{"formula": "ordered CdBiS2I0.5Br0.5", "sg": "Cm, monoclinic", "xc": "DFT-r2SCAN", "volume per atom [Å³ per atom]": 26}
{"formula": "ZrS", "sg": "P63/mmc", "xc": "MACE-MPA-0 (machine-learned potential)", "volume per atom [Å³ per atom]": 18, "experiment": "ZrS (P4/nmm): volume 19.88 Å³/atom (diffraction)"}
{"formula": "Ti4Co7Ge3Si3", "sg": "R3m, rhombohedral", "case": "-1% (0001) biaxial strain", "xc": "DFT-r2SCAN", "computed E_gap [eV]": 0.0}
{"formula": "AsTe", "sg": "Fm-3m, cubic", "case": "under uniaxial strain of +2.4% in the [111] direction", "xc": "PBE+D3", "remark": "doubtful", "DOS near E_F (about ±0.2 eV) [states/eV per atom]": 0.565, "Fermi-surface average of v_F [10⁵ m/s]": 14.38, "E_strain [meV per atom]": 1.710}
{"formula": "Ge5Si3", "sg": "P3m1", "case": "+1.6% uniaxial strain along [1-100]", "xc": "Tersoff (force field)", "E_strain [meV per atom]": 2.469, "uniaxial tensile stress (negative in compression) [GPa]": 2.289}
{"formula": "FeNiAsBr", "sg": "P3m1, trigonal", "xc": "DFT (LDA)", "DOS near E_F (about ±0.2 eV) [states/eV per atom]": 1.209, "Fermi-surface average of v_F [10⁵ m/s]": 1.811, "spin polarization near E_F [%]": -38.08, "largest local magnetic moment (spin contribution) [μ_B]": 2.034}
{"formula": "SiC", "sg": "R-3m, rhombohedral", "xc": "DFT (LDA)", "computed E_gap [eV]": 0.3, "experiment": "SiC (2H, P63mc): band gap 3.2 eV"}
{"formula": "WMo2S6", "sg": "P3m1, trigonal", "case": "under uniaxial strain of +1% in the [11-20] direction", "xc": "PET-OMAD-S+D3(BJ) (machine-learned potential)", "volume per atom [Å³ per atom]": 16}
{"formula": "Ni7Si4", "sg": "P-6m2, hexagonal", "case": "-0.5% (0001) biaxial strain", "xc": "DFT (LDA)", "computed E_gap [eV]": 0.0}
{"formula": "rock-salt ScN", "sg": "Fm-3m, cubic", "xc": "DFT-PBEsol", "volume per atom [Å³ per atom]": 11, "experiment": "volume 10.94 Å³/atom (diffraction)"}
{"formula": "YInP2", "sg": "P4/mmm, tetragonal", "xc": "SevenNet-l3i5 (machine-learned potential)", "E_form [eV per atom]": -0.8}
{"formula": "ordered Zr0.5Ti0.5O2", "sg": "P2_1, monoclinic", "xc": "DFT (LDA)", "volume per atom [Å³ per atom]": 10}